compound & space group & method & result & measured \\
\hline
La2MgMnO6 & R-3 & hybrid DFT (HSE06) & calculated direct gap Eg^dir 4.18 eV & - \\
Ge2SiO6 & C2/c & GW (G0W0@r2SCAN) & calculated direct gap Eg^dir 7.67 eV; Z_VBM 0.80; quasiparticle renormalization factor Z at the CBM 0.86; calculated band gap in the presence of spin-orbit coupling 7.62 eV; calculated direct band gap with SOC 7.67 eV & - \\
CsLuP2Se7 & C2 & r2SCAN+rVV10 & calculated direct gap Eg^dir 1.61 eV & - \\
KCaCd2F8 & Pmmm & hybrid DFT (HSE06) & calculated direct gap Eg^dir 2.63 eV & - \\
Fr3AuSe2 & R-3c & r2SCAN+rVV10 & calculated direct gap Eg^dir 1.81 eV; calculated band gap in the presence of spin-orbit coupling 1.71 eV; calculated direct band gap with SOC 1.71 eV & - \\
Li4BaB2N4 & P-1 & hybrid DFT (HSE06) & calculated direct gap Eg^dir 4.70 eV; calculated band gap in the presence of spin-orbit coupling 4.28 eV & - \\
Cu2Co(AsO4)2 & P-1 & hybrid DFT (HSE06) & calculated direct gap Eg^dir 3.56 eV & - \\
CsWF6 & C2/c & r2SCAN+U & calculated direct gap Eg^dir 2.13 eV; calculated band gap in the presence of spin-orbit coupling 2.05 eV & - \\
BaIn2TiF8 & P2/m & hybrid DFT (HSE06) & calculated direct gap Eg^dir 2.50 eV; calculated band gap in the presence of spin-orbit coupling 2.40 eV & - \\
Na2CeI6 & R-3 & hybrid DFT (HSE06) & calculated direct gap Eg^dir 2.05 eV; calculated band gap in the presence of spin-orbit coupling 1.63 eV; calculated direct band gap with SOC 1.80 eV & - \\
Cs2TlGaF6 & Fm-3m & hybrid DFT (HSE06) & calculated direct gap Eg^dir 6.63 eV; calculated band gap in the presence of spin-orbit coupling 5.75 eV; calculated direct band gap with SOC 6.20 eV & - \\
K2Li2TeSe & P4mm & hybrid DFT (HSE06) & calculated direct gap Eg^dir 3.32 eV; calculated band gap in the presence of spin-orbit coupling 3.09 eV; calculated direct band gap with SOC 3.09 eV & - \\
AlSiTe3 & P-31m & hybrid DFT (HSE06) & calculated direct gap Eg^dir 1.87 eV; calculated band gap in the presence of spin-orbit coupling 1.46 eV; calculated direct band gap with SOC 1.64 eV & - \\
Cs(BF4)2 & C2/m & hybrid DFT (HSE06) & calculated direct gap Eg^dir 2.66 eV & - \\
Tl3CmS3 & P2_1/m & hybrid DFT (HSE06) & calculated direct gap Eg^dir 1.88 eV; calculated band gap in the presence of spin-orbit coupling 1.42 eV & - \\
Ce2O3 & P-3m1 & hybrid DFT (HSE06) & calculated direct gap Eg^dir 2.99 eV & band gap = 2.4 eV \\
GeSe & R3m & hybrid DFT (HSE06) & calculated direct gap Eg^dir 0.86 eV; calculated band gap in the presence of spin-orbit coupling 0.54 eV & GeSe (orthorhombic layered, Pnma): smallest direct gap = 1.21 eV (300 K, photoreflectance); GeSe (orthorhombic, Pnma): band gap = 1.16 eV \\
Ag2MnSnBr6 & R-3 & hybrid DFT (HSE06) & calculated direct gap Eg^dir 3.44 eV; calculated band gap in the presence of spin-orbit coupling 3.36 eV & - \\
MnFeSi2O6 & C2/c & hybrid DFT (HSE06) & calculated direct gap Eg^dir 3.80 eV & - \\
CsTlNiBr6 & P312 & hybrid DFT (HSE06) & calculated direct gap Eg^dir 2.66 eV; calculated band gap in the presence of spin-orbit coupling 2.52 eV & - \\
Cs2CdO2 & C2/m & hybrid DFT (HSE06) & calculated direct gap Eg^dir 2.84 eV; calculated band gap in the presence of spin-orbit coupling 2.73 eV & - \\
C2H10As2N2O4 & C2/c & hybrid DFT (HSE06) & calculated direct gap Eg^dir 4.83 eV; calculated band gap in the presence of spin-orbit coupling 4.76 eV & - \\
SrYAgSe2S & Cmcm & hybrid DFT (HSE06) & calculated direct gap Eg^dir 2.65 eV; calculated band gap in the presence of spin-orbit coupling 2.26 eV & - \\
FeZrF6 & Immm & hybrid DFT (HSE06) & calculated direct gap Eg^dir 3.82 eV & - \\
Cs2Ca2P6O18·2H2O & P2_1/c & hybrid DFT (HSE06) & calculated direct gap Eg^dir 7.28 eV; calculated band gap in the presence of spin-orbit coupling 7.23 eV & - \\
Tl2PtF5 & Immm & DFT (r2SCAN) & calculated direct gap Eg^dir 1.15 eV & - \\
KSbIF3 & P-1 & hybrid DFT (HSE06) & calculated direct gap Eg^dir 4.20 eV; calculated band gap in the presence of spin-orbit coupling 3.90 eV; calculated direct band gap with SOC 3.93 eV & - \\
RbTlTiO3 & Cmcm & hybrid DFT (HSE06) & calculated direct gap Eg^dir 4.29 eV; calculated band gap in the presence of spin-orbit coupling 4.09 eV; calculated direct band gap with SOC 4.19 eV & - \\
NaTlCO3 & C2/m & hybrid DFT (HSE06) & calculated direct gap Eg^dir 3.50 eV; calculated band gap in the presence of spin-orbit coupling 2.71 eV; calculated direct band gap with SOC 3.30 eV & - \\
Sr2SnSe3 & C2/c & hybrid DFT (HSE06) & calculated direct gap Eg^dir 2.17 eV; calculated band gap in the presence of spin-orbit coupling 2.12 eV; calculated direct band gap with SOC 2.14 eV & - \\
C4H6CuO6 & P2_1/c & hybrid DFT (HSE06) & calculated direct gap Eg^dir 4.62 eV & - \\
ZnNi4O5 & C2/m & GW (G0W0@r2SCAN) & calculated direct gap Eg^dir 3.43 eV; calculated band gap in the presence of spin-orbit coupling 3.34 eV; Z_VBM 0.71; quasiparticle renormalization factor Z at the CBM 0.78 & - \\